{"formula": "Co2 Si2 Ti1", "sg": "I4/mmm", "xc": "r2SCAN", "volume per atom [Å³ per atom]": 12.6}
{"formula": "manganese", "sg": "Im-3m", "case": "at 10 GPa", "xc": "CHGNet 0.3.0 (machine-learned potential)", "volume per atom [Å³ per atom]": 10.2, "expt.": "Mn (I-43m) at ambient pressure: volume = 12.21 Å³/atom (298 K, diffraction)"}
{"formula": "CdHg3S4", "sg": "R3m", "case": "+1.6% uniaxial strain along [1-100]", "xc": "Stillinger-Weber (force field)", "volume per atom [Å³ per atom]": 25.2}
{"formula": "carbon tetrafluoride", "sg": "Cmc21", "case": "at 1 GPa", "xc": "PBEsol+D3", "volume per atom [Å³ per atom]": 11.1, "expt.": "CF4 (C2/c) at ambient pressure: volume = 13.32 Å³/atom (diffraction)"}
{"formula": "Al4 Cu1 Pt2", "sg": "C2/m", "xc": "HSEsol", "volume per atom [Å³ per atom]": 14.2}
{"formula": "Au1 Cd1 Mg2 Zn4", "sg": "Pm", "xc": "PBEsol", "remark": "doubtful: it relaxed to a cell whose proportions differ from the given one's by over 8%", "volume per atom [Å³ per atom]": 17.7}
{"formula": "Cl6 In1 K1 Ti1 Tl1", "sg": "R3", "case": "-1% isotropic strain within the (11-20) plane", "xc": "MACE-MPA-0 (machine-learned potential)", "volume per atom [Å³ per atom]": 30.7}
{"formula": "alpha-chromium", "xc": "LDA", "volume per atom [Å³ per atom]": 10.9, "expt.": "volume = 11.99 Å³/atom (diffraction)"}
{"formula": "xenon", "sg": "Im-3m", "xc": "rVV10", "volume per atom [Å³ per atom]": 55.4}
{"formula": "CuPt-ordered Ga2PAs", "sg": "R3m", "xc": "r2SCAN", "volume per atom [Å³ per atom]": 21.5}
{"formula": "MgBePbGeAs4", "sg": "C2", "xc": "PBEsol", "volume per atom [Å³ per atom]": 23.9}
{"formula": "HgZn4S2Se3", "sg": "R3m", "xc": "SevenNet-l3i5 (machine-learned potential)", "volume per atom [Å³ per atom]": 23.6}
{"formula": "fluorite-type SrCl2", "sg": "Fm-3m", "xc": "r2SCAN+D3(BJ)", "volume per atom [Å³ per atom]": 28.0, "expt.": "volume = 28.30 Å³/atom (diffraction)"}
{"formula": "Sb1 Si1 Te3", "sg": "Cm", "case": "Cm-ordered, unlike-pair fraction 33%", "xc": "rev-vdW-DF2", "volume per atom [Å³ per atom]": 29.0}
{"formula": "Ga2 S1 Ti6", "sg": "Fm-3m", "xc": "PBEsol", "volume per atom [Å³ per atom]": 16.3}
{"formula": "Ga1 Mg2", "sg": "P-62c", "xc": "SevenNet-0 (machine-learned potential)", "volume per atom [Å³ per atom]": 20.6, "expt.": "volume = 20.15 Å³/atom (diffraction)"}
{"formula": "Al3 Te2", "sg": "R-3m", "xc": "PBEsol", "volume per atom [Å³ per atom]": 23.6}
{"formula": "Ru8 Si1", "sg": "I4/mmm", "xc": "r2SCAN", "volume per atom [Å³ per atom]": 13.5}
{"formula": "Co10CuPd", "sg": "P-6m2", "xc": "PBEsol", "volume per atom [Å³ per atom]": 10.9}
{"formula": "C14H20CuF12N2O2", "sg": "P2/c", "xc": "HSE06+D3", "volume per atom [Å³ per atom]": 9.6, "expt.": "volume = 10.31 Å³/atom (295 K, diffraction)"}
{"formula": "BaCu2SiTe4", "sg": "I222", "xc": "PBEsol", "volume per atom [Å³ per atom]": 29.6}
{"formula": "B2 MgLa", "sg": "Pm-3m", "xc": "MACE-MPA-0 (machine-learned potential)", "volume per atom [Å³ per atom]": 31.2, "expt.": "volume = 31.17 Å³/atom (diffraction)"}
{"formula": "Mn5Hg", "sg": "Cmmm", "xc": "PBEsol", "volume per atom [Å³ per atom]": 12.3}
{"formula": "La2 Ni4 Tl3 Zn1", "sg": "P-4m2", "xc": "PBEsol", "volume per atom [Å³ per atom]": 19.8}